According to r²SCAN and r²SCAN+rVV10, CaSe₄SnSr₂ (P2/m) has an ε_s of 22.5.

At the r²SCAN+U+rVV10 and HSE06 level, MoOF₃ (molybdenum oxide trifluoride) (Cm) shows an ε_s of 13.7.

According to r²SCAN and HSE06, Ba₂CuO₇Si₂ (P4̄2₁m) has an ε_s of 8.6.

At the DFT (r2SCAN) level, Al₂Ga₄O₉ (P3̄c1) shows an ε_s of 12.7.

According to r²SCAN and r²SCAN+rVV10, GeO (Pca21) has an ε_s of 10.2.

According to r²SCAN and r²SCAN+rVV10, MgBeSn2As4 (I-4) has an ε_s of 13.1.

At the r²SCAN and HSE06 level, F₆MgPdZn (P3̄1c) shows an ε_s of 6.0.

At the DFT (r2SCAN) level, Mg2ZnO3 (Cc) shows an ε_s of 6.5.

According to r²SCAN and r²SCAN+rVV10, Cu₂GeMgTe₄ (I4̄2m) has an ε_s of 13.9.

According to DFT (r2SCAN), Ba₃O₉PdSn₂ (P3̄m1) has an ε_s of 20.5.

According to DFT (r2SCAN), AlVO₄ (aluminum orthovanadate) (P1̄) has an ε_s of 8.7.

According to r²SCAN and HSE06, Np(PO4)F (P21/c) has an ε_s of 11.3.

According to r²SCAN and r²SCAN+rVV10, La₂ScSe₆Y (P2₁/c) has an ε_s of 20.2.

According to DFT (r2SCAN), KSr(CO3)F (P-6m2) has an ε_s of 11.2.

At the DFT (r2SCAN) level, alpha-Mg2V2O7 (P21/c) shows an ε_s of 8.3. Experimentally, Mg2V2O7 (P-1) has a static permittivity of 10.5 (polycrystal, microwave dielectric measurement).

According to r²SCAN+U and HSE06, pyroxene Ge₂MnO₆Sr has an ε_s of 9.8.